Simulation summary

compound, space group, case, functional, remark, magnetic moment per atom [μB per atom], experiment
NaFeO₂ (sodium ferrite), #92, relaxed from P41212, PBEsol, not the ground state, 1.25, "NaFeO2 (R-3m): saturation moment per atom 1.25 μB (in a saturating field, pulsed-field magnetization to 25 T)"
CoCs₂F₆Na, #166, "+1% (0001) biaxial strain, out-of-plane dimension fixed", PBEsol, -, 0.40, -
NbO₄V, #65, -, SCAN, -, 0.33, -
AsMnPV, #156, under 3 GPa, optB86b-vdW, -, 0.36, -
Mn2Ir4HgGe, R-3m, -3% biaxial strain in the (0001) plane, LDA, -, 1.00, -
NaTiS₂ (sodium titanium disulfide), #166, in the unit cell of NaCrS₂, PBEsol, -, 0.10, -
ErNb, #187, -, PBEsol, -, 1.31, -
Y10FeTl3, P63/mmc, -, PBE, -, 0.00, -
Al₂LiNi, #225, in the unit cell of LiIrAl₂, optB88-vdW, -, 0.00, -
Co₂MoTi, #225, -, r2SCAN, -, 0.94, -
MnO₆Sr₂Ti, #225, -, LDA, not the ground state, 0.30, -
V2Hf2S7Se, P3m1, -, PBEsol, -, 0.17, -